{"compound": "K1 Mg1 P1", "space_group": "P4/nmm", "method": "AFQMC on cohesion (with the RPA's size correction)", "cohesive energy from auxiliary-field quantum Monte Carlo [eV atom⁻¹]": 2.76, "fraction of the cohesive energy due to electron correlation [%]": 42.5}
{"compound": "MgPd4Au4", "space_group": "I4/mmm", "method": "DFT-r2SCAN", "incompressibility [GPa]": 155}
{"compound": "Al1 Cs1 S2", "space_group": "I4/mcm", "method": "AFQMC on cohesion (against r2SCAN)", "AFQMC correction to E_coh [eV atom⁻¹]": 0.10}
{"compound": "L12 Fe3Ge", "method": "PBEsol+DMFT at 600 K with a fixed double counting, paramagnetic", "paramagnetic DMFT band gap [eV]": 0.0, "mass enhancement m*/m from DFT+DMFT": 4.52, "DMFT Sommerfeld coefficient per mole of formula units [mJ/(mol K²)]": 133.1, "max. local √⟨m_z²⟩ (DMFT) [μ_B]": 2.30, "largest long-lived local moment along one axis in paramagnetic DMFT [μ_B]": 1.72}
{"compound": "gamma-CuTi-type TiAg", "method": "DFT-r2SCAN", "modulus of rigidity (G) [GPa]": 47, "Young's modulus of elasticity [GPa]": 124}
{"compound": "Bi2 Zn1 Zr6", "space_group": "P-62m", "method": "DFT-r2SCAN", "theoretical density [g cm⁻³]": 8.36, "formation energy with respect to competing phases [meV per atom]": -44, "atomization energy per atom [eV atom⁻¹]": 4.88, "electronic DOS g(EF) [per eV per atom]": 0.46}
{"compound": "B6 O1", "space_group": "Cmcm", "method": "diffusion Monte Carlo on cohesion (with LDA's fixed nodes, against r2SCAN)", "DMC correction to the cohesive energy [eV atom⁻¹]": -0.14}
{"compound": "zinc-blende CdTe", "experiment": "volume = 34.01 Å³/atom (diffraction)", "method": "r2SCAN+rVV10", "cell volume per atom [Å3/atom]": 35}
{"compound": "In2GeS", "space_group": "I-42d", "method": "DFT-r2SCAN", "modulus of rigidity (G) [GPa]": 23, "Young's modulus of elasticity [GPa]": 60}
{"compound": "Ca1 Cu1 O8 P2 Sr1", "space_group": "P-1", "method": "r2SCAN+U", "theoretical density [g cm⁻³]": 3.89, "formation energy with respect to competing phases [meV per atom]": 21}
{"compound": "B2 Ca3 Ni7 (0001)", "space_group": "R-3m", "system": "no spin", "method": "DFT-r2SCAN", "surface energy σ [J/m2]": 1.3}
{"compound": "B2 O6 Sc1 Y1", "space_group": "R-3", "method": "derived from the RPA on formation and cohesion (on r2SCAN's orbitals)", "RPA formation energy per O atom [eV]": -5.59}
{"compound": "Mn3 Ni1 O12 Y4 (1-12)", "space_group": "P-1", "method": "DFT-r2SCAN", "ionization potential [eV]": 5.2}
{"compound": "Ba3 O12 Ta4", "space_group": "P-6m2", "method": "DFT-HSE06", "computed smallest valence-to-conduction band separation at the same k-point [eV]": 1.87, "computed band gap with SOC [eV]": 1.18}
{"compound": "LiTaO2", "space_group": "P63/mmc", "method": "DFT-r2SCAN", "incompressibility [GPa]": 176}
{"compound": "Co6 La12 Te1", "space_group": "Im-3", "method": "DFT-r2SCAN", "E_f [eV atom⁻¹]": -0.2}
{"compound": "I6 K1 Na2 Sc1 (01-15)", "space_group": "R3", "method": "r2SCAN+rVV10", "surface energy σ [J/m2]": 0.2}
{"compound": "AgIn3Sb2Te2", "space_group": "C2", "method": "r2SCAN+rVV10", "cell volume per atom [Å3/atom]": 34}
{"compound": "AuAsS", "space_group": "Pca21", "method": "G0W0@r2SCAN (with r2SCAN's spin-orbit coupling added)", "computed min. direct gap (G0W0, incl. SOC) [eV]": 1.01, "computed difference between the direct and fundamental band gaps (G0W0+SOC) [eV]": 0.27}
{"compound": "Mg2GeO4", "space_group": "Fd-3m", "method": "a learned potential, quasi-harmonic to first order, on a structure that the potential relaxed and DFT didn't", "thermal expansion coefficient along the c axis at room temperature from a machine-learned potential [ppm/K]": 6.4}
{"compound": "As1 Ru1 Ti1", "space_group": "Ima2", "method": "DFT-r2SCAN", "theoretical density [g cm⁻³]": 8.36, "formation energy with respect to competing phases [meV per atom]": 19, "atomization energy per atom [eV atom⁻¹]": 5.40, "electronic DOS g(EF) [per eV per atom]": 0.50}
{"compound": "orthorhombic CaZrO3 (121)", "space_group": "Pnma", "method": "DFT-r2SCAN", "surface energy σ [J/m2]": 1.4}
{"compound": "Co1 Mo1 Ti4", "space_group": "P3m1", "method": "DFT-r2SCAN", "incompressibility [GPa]": 136}
{"compound": "B2 Be3 Mn2", "space_group": "Cmmm", "method": "DFT-r2SCAN", "maximum local moment m_max [μ_B]": 1.56, "spontaneous magnetization [T]": 0.00, "unsigned degree of spin polarisation at EF [%]": 0.00, "energetic preference for ferromagnetism over the lowest-lying alternative ordering [meV per magnetic atom]": -41}
{"compound": "Ca1 Pb1 Se2", "space_group": "P4/mmm", "method": "r2SCAN+rVV10", "modulus of rigidity (G) [GPa]": 31, "Young's modulus of elasticity [GPa]": 79}
{"compound": "Heusler Co2ZrSn", "method": "DFT-r2SCAN", "remark": "not an altermagnet", "current spin polarization along the optimal direction [%]": 0.00, "max. AM spin splitting [eV]": 0.00, "mean altermagnetic band splitting [eV]": 0.000}
{"compound": "Cu4Mo5O17", "space_group": "P-1", "method": "r2SCAN+U", "computed smallest valence-to-conduction band separation at the same k-point [eV]": 1.29}
{"compound": "pyrochlore Gd2Ti2O7", "method": "DFT-HSE06", "average altermagnetic spin splitting (HSE06) [eV]": 0.0227}
{"compound": "Co1 O2", "space_group": "C2/m", "method": "a test of r2SCAN+U's magnetic order (no splitting calculated)", "remark": "not an altermagnet", "average altermagnetic spin splitting (HSE06) [eV]": 0.000}
{"compound": "Ca1 Sb2 Zn2", "space_group": "P-3m1", "method": "DFT-r2SCAN", "E_f [eV atom⁻¹]": -0.6}
{"compound": "Ba2 Ca1 O3 (103)", "space_group": "Fddd", "method": "DFT-r2SCAN", "surface energy σ [J/m2]": 0.5}
{"compound": "In5 Pt11 (012)", "space_group": "P2/m", "method": "DFT-r2SCAN", "surface energy σ [J/m2]": 1.5}